ZnCuLi3Hf in R3m / HSE03+SOC / computed bandgap 0.0 eV
Ta2O5 in Pmmn, (001) plane strained biaxially by -3%, remaining dimensions unchanged / hybrid DFT (HSE06) / computed bandgap 4.2 eV; vs experiment: Ta2O5 (phase not stated): band gap = 4.0 eV (n-type)
PtK2F4 in P4/mmm / HSE06@PBE / computed bandgap 3.2 eV
SrGeN2 in I-42d / revM06 / computed bandgap 5.9 eV
BeCaPH in P3m1 / hybrid DFT (HSE06) / computed bandgap 1.9 eV
BiPtBaO6 in P312, uniaxial [11-20] strain of +0.5% / AM05 / computed bandgap 0.0 eV
InAgRb2F6 in Fm-3m / DFT (LDA) / computed bandgap 1.3 eV
Hg4MgS4Se in R3m, biaxially strained by -0.8% in the (0001) plane / PBEsol+D3(BJ) (remark: doubtful: the gap is so narrow that the bands may be crossed or inverted) / computed bandgap 0.1 eV
AlB2 in P6/mmm, uniaxial [11-20] strain of +2.4%, laterally clamped / SCAN / computed bandgap 0.0 eV
pyrite-type SiN2, uniaxial [111] strain of -2% / DFT (r2SCAN) / computed bandgap 5.8 eV
RuLaSrBaO6 in R3, uniaxial [11-20] strain of +3% / SCAN0 (remark: not the ground state) / computed bandgap 3.6 eV
ErCsS2 in R-3m, (0001) plane strained biaxially by +2.4%, remaining dimensions unchanged / PBEsol+SOC / computed bandgap 0.0 eV
In2Ba3As3P in C2, pressurized to 4 GPa / hybrid DFT (HSE06) / computed bandgap 1.5 eV
Hf4Si3GeS4 in I-42m, keeping the Nb4Si3GeS4 lattice / hybrid DFT (HSE06) / computed bandgap 0.0 eV
Ga4InP3Sb2 in R3m, biaxially strained by -1.5% in the (0001) plane / DFT (r2SCAN) / computed bandgap 0.0 eV
CuAu-ordered InCuSe2, (001) plane strained biaxially by +3%, remaining dimensions unchanged / hybrid DFT (HSE06) / computed bandgap 0.5 eV; vs experiment: unstrained InCuSe2 (chalcopyrite, I-42d): band gap = 1.01 eV (300 K)
Y2NBi in P4/nmm, (110) plane strained biaxially by +2%, remaining dimensions unchanged / DFT (PBEsol) / computed bandgap 0.0 eV
AlLaLi2O4 in I-42m / HSEsol / computed bandgap 6.5 eV
CuHg2InTe4 in Cm, +1.2% biaxial strain in the (010) plane / hybrid DFT (HSE06) / computed bandgap 0.3 eV
ZnLiRbO2 in C2/m / hybrid DFT (HSE06) / computed bandgap 3.9 eV
SnHgPb2Se4 in R-3m / TPSSh / computed bandgap 0.5 eV
Na2FrAsTe4 in I-42m / DFT (r2SCAN) / computed bandgap 0.6 eV
AlZr3 in Pmmn / HSEsol / computed bandgap 0.0 eV; vs experiment: AlZr3 (Pm-3m): band gap = 0 eV (a metal, no gap)
Hg4SeTe3 in Pmm2 / hybrid DFT (HSE06) / computed bandgap 0.0 eV
Ta2ZrC in Cmmm, biaxially strained by +1% in the (001) plane / hybrid DFT (HSE06) / computed bandgap 0.0 eV
GaCa2Si3 in Pmm2 / r2SCAN+SOC / computed bandgap 0.0 eV
Ru4As6BiP in Cm / DFT (r2SCAN) / computed bandgap 0.4 eV
chalcopyrite CdSiAs2, [110], [001] shear strain component = +1.5% / r2SCAN+rVV10 / computed bandgap 1.1 eV; vs experiment: unstrained CdSiAs2 (I-42d): band gap = 1.55 eV
ZnGeN2 in I-42d, biaxially strained by -1% in the (001) plane / N12 / computed bandgap 2.1 eV; vs experiment: unstrained ZnGeN2 (Pna21): band gap = 3.4 eV (direct)
HfGaAs in P4/nmm / DFT (LDA) / computed bandgap 0.0 eV
CaMgSi in F-43m / PBEsol+D3(BJ) / computed bandgap 0.7 eV; vs experiment: CaMgSi (Pnma): band gap = 0.26 eV (photoemission)
Mg6GeO8 in Fm-3m, pressurized to 6 GPa / hybrid DFT (HSE06) / computed bandgap 6.5 eV